Crystal	Space group	Case	measured	Theory	Remark	Computed energy gap [eV]
WZ AlAs	-	-	AlAs (cubic, F-43m): band gap = 2.16 eV (indirect)	HSE06+D3	-	2.39
monoclinic HfO2	P21/c	-	band gap = 5.8 eV (monoclinic)	an optimally tuned hybrid with spin-orbit coupling	-	6.39
ScAsO₃	R3m	-	-	DD-r²SCANH with spin-orbit coupling	-	6.75
BiRuSe	P2₁/c	-	-	DFT-HSE06	-	0.95
KLuSe2	R-3m	-	-	DFT-HSE06	-	2.84
PtHf₆Mo₁₁O₄₈	Cm	-	-	DFT-HSE06	-	2.82
Ga3AlN4	Pm	-	Al0.25Ga0.75N (alloy, amorphous): optical gap = 4.1 eV (film, from transmission cutoff near 300 nm, UV-visible transmission)	an optimally tuned hybrid with spin-orbit coupling	-	4.24
Hf₇Sn₈NbF₄₈	I4/mmm	-	-	r²SCAN0	-	3.92
Co₂AlSi₂	P3̄m1	-	-	DFT-PBEsol	-	0.00
In₂TeSe₂	I4₁md	-	-	r²SCANh	-	2.33
AgCdInS₃	C222	-	-	DFT-HSE06	-	1.51
Nd₃GdAl₄O₁₂	Pm	-	-	DFT-HSE06	4f levels left out	5.59
AgZnGaTe3	I-42d	-	-	DFT-HSE06	-	1.30
LaIn₇Al₂₄P₃₂	P4̄3m	-	-	r²SCANh	-	2.49
CsMgI₃	P6₃/mmc	-	band gap = 4.8 eV (CsNiCl3 type, approximate value)	DFT-HSE06	-	4.05
AsSeO₄F₃	P2₁2₁2₁	-	-	HSE06+D3	-	4.86
ZnWO₄	P2/c	-	-	HSE06+D3	-	4.53
MgZrO₃	R3c	-	-	G0W0 with spin-orbit coupling	-	7.20
MnMo₃Sb₄O₄F₃₆	P1	-	-	DFT-HSE06	-	2.96
CrSiS₃	R3̄	-	-	DFT-HSE06	-	2.49
Y₁₀Sb₃Te₃	P6̄2m	-	-	r²SCAN+rVV10	-	0.00
Y3Si5ON9	Pbcm	-	band gap = 4.0 eV (powder)	DFT-r2SCAN	-	2.98
Ta₁₄Al₂₈C₃₅O	R3	no spin	-	DFT-r2SCAN	-	0.00
Co7SnB16O32	C2	-	-	r²SCAN+U	-	1.24